tetragonal Ba2TiRuO6 (P4/mmm) was studied in PBEsol, where its speed of sound (shear waves, polycrystal) equals 3.863 km s⁻¹ and its Debye temperature from elastic wave velocities equals 551.6 K.

Within PBEsol, monoclinic Zn6SeTe5 (Cm) is found to have a speed of sound (shear waves, polycrystal) of 2.083 km s⁻¹ and a Debye temperature from elastic wave velocities of 231.0 K.

Within PBE, monoclinic Pd2AuAg (C2/m) is found to have a speed of sound (shear waves, polycrystal) of 1.876 km s⁻¹ and a Debye temperature from elastic wave velocities of 246.8 K.

tetragonal Al2AsSb (P-4m2) was studied in WC, where its speed of sound (shear waves, polycrystal) equals 2.885 km s⁻¹ and its Debye temperature from elastic wave velocities equals 323.2 K.

trigonal Ga2BSbAs2 (P3m1) was studied in PBEsol, where its speed of sound (shear waves, polycrystal) equals 3.066 km s⁻¹ and its Debye temperature from elastic wave velocities equals 366.1 K.

Experiment gives HfO2 (P21/c) a Debye temperature of 484 K (polycrystal, from elastic constants, from sonic-resonance elastic moduli). Within r2SCAN, anatase HfO2 (I4_1/amd) is found to have a speed of sound (shear waves, polycrystal) of 2.432 km s⁻¹ and a Debye temperature from elastic wave velocities of 339.3 K.

AgCuHgI4 (P222) was studied in GFN1-xTB (tight binding), where its speed of sound (shear waves, polycrystal) equals 1.226 km s⁻¹ and its Debye temperature from elastic wave velocities equals 122.9 K.

When InSb (F-43m) is measured, the transverse speed of sound is 1.91 km/s (293 K). When InSb (zincblende, F-43m) is measured, the Debye temperature is 203 K (300 K). wurtzite InSb (P63mc) was studied in PBEsol, where its speed of sound (shear waves, polycrystal) equals 1.881 km s⁻¹ and its Debye temperature from elastic wave velocities equals 191.8 K.

Within PBEsol, orthorhombic ZnTe2O5 (Pbcn) is found to have a speed of sound (shear waves, polycrystal) of 2.333 km s⁻¹ and a Debye temperature from elastic wave velocities of 318.4 K.

orthorhombic ScPb2NbO6 (Amm2) was studied in PBEsol, where its speed of sound (shear waves, polycrystal) equals 2.503 km s⁻¹ and its Debye temperature from elastic wave velocities equals 347.9 K.

Experiment gives ZnTe (zincblende, F-43m) a Debye temperature of 223 K (from elastic constants, low-temperature limit). Within PBE, hexagonal ZnTe (P6_422) is found to have a speed of sound (shear waves, polycrystal) of 2.062 km s⁻¹ and a Debye temperature from elastic wave velocities of 228.9 K.

monoclinic HfSi2GeO8 (Pm) was studied in PBEsol, where its speed of sound (shear waves, polycrystal) equals 2.747 km s⁻¹ and its Debye temperature from elastic wave velocities equals 371.3 K.

Within PBE, trigonal B2NP (P3m1) is found to have a speed of sound (shear waves, polycrystal) of 7.681 km s⁻¹ and a Debye temperature from elastic wave velocities of 1216 K.

WNb (Cmmm) (on the lattice of WMo) was studied in PBE, where its speed of sound (shear waves, polycrystal) equals 2.665 km s⁻¹ and its Debye temperature from elastic wave velocities equals 354.1 K.

orthorhombic In3Pb (Cmmm) was studied in r2SCAN, where its speed of sound (shear waves, polycrystal) equals 0.777 km s⁻¹ and its Debye temperature from elastic wave velocities equals 87.08 K.

orthorhombic SiGe (Pmma) was studied in PBEsol, where its speed of sound (shear waves, polycrystal) equals 3.789 km s⁻¹ and its Debye temperature from elastic wave velocities equals 450.3 K.

tetragonal Mn6Ga2CN (P4/mmm) was studied in PBE, where its speed of sound (shear waves, polycrystal) equals 4.077 km s⁻¹ and its Debye temperature from elastic wave velocities equals 608.6 K.

Within PBEsol, CdBe3SeTe3 (Pmm2) is found to have a speed of sound (shear waves, polycrystal) of 2.434 km s⁻¹ and a Debye temperature from elastic wave velocities of 281.9 K.

orthorhombic Ga3P2As (Imm2) was studied in PBE+D3(BJ), where its speed of sound (shear waves, polycrystal) equals 3.333 km s⁻¹ and its Debye temperature from elastic wave velocities equals 397.4 K.

Within r2SCAN, rhombohedral SiSn (R-3m) is found to have a speed of sound (shear waves, polycrystal) of 2.503 km s⁻¹ and a Debye temperature from elastic wave velocities of 276.6 K.

Within GFN1-xTB (tight binding), trigonal GeSi11 (P3m1) is found to have a speed of sound (shear waves, polycrystal) of 4.353 km s⁻¹ and a Debye temperature from elastic wave velocities of 513.5 K.

Zn4Te3S (Cc) (P1 order with 42% unlike pairs) was studied in PET-OMAD-S (machine-learned potential), where its speed of sound (shear waves, polycrystal) equals 2.118 km s⁻¹ and its Debye temperature from elastic wave velocities equals 238.9 K.

trigonal InAl2Bi3 (P3m1) was studied in BLYP+D3 (remark: doubtful: the k-mesh, or the interpolation on it, may be too coarse), where its speed of sound (shear waves, polycrystal) equals 1.639 km s⁻¹ and its Debye temperature from elastic wave velocities equals 165.4 K.

rhombohedral GeSi13 (R3) was studied in r2SCAN, where its speed of sound (shear waves, polycrystal) equals 5.157 km s⁻¹ and its Debye temperature from elastic wave velocities equals 621.9 K.

Within PBE+D3(BJ), cubic PtSe2 (Pa-3) is found to have a speed of sound (shear waves, polycrystal) of 1.901 km s⁻¹ and a Debye temperature from elastic wave velocities of 237.1 K.

monoclinic Al4SeS3 (Pm) was studied in PBEsol, where its speed of sound (shear waves, polycrystal) equals 2.457 km s⁻¹ and its Debye temperature from elastic wave velocities equals 285.0 K.

Within PBE, monoclinic Si2CO6 (C2) is found to have a speed of sound (shear waves, polycrystal) of 4.803 km s⁻¹ and a Debye temperature from elastic wave velocities of 715.2 K.

monoclinic SiCO4 (P2) was studied in PBEsol, where its speed of sound (shear waves, polycrystal) equals 4.994 km s⁻¹ and its Debye temperature from elastic wave velocities equals 774.5 K.

Within PBEsol, monoclinic Cd3ZnSe4 (Pm) is found to have a speed of sound (shear waves, polycrystal) of 1.751 km s⁻¹ and a Debye temperature from elastic wave velocities of 196.4 K.

Within PBEsol, cubic Mg3ZnO4 (Pm-3m) is found to have a speed of sound (shear waves, polycrystal) of 4.982 km s⁻¹ and a Debye temperature from elastic wave velocities of 776.6 K.

InAlN2 (P-4m2) was studied in PBEsol, where its speed of sound (shear waves, polycrystal) equals 3.778 km s⁻¹ and its Debye temperature from elastic wave velocities equals 537.2 K.

Within PBEsol, orthorhombic TaNbC2 (Pmm2) is found to have a speed of sound (shear waves, polycrystal) of 3.408 km s⁻¹ and a Debye temperature from elastic wave velocities of 505.3 K.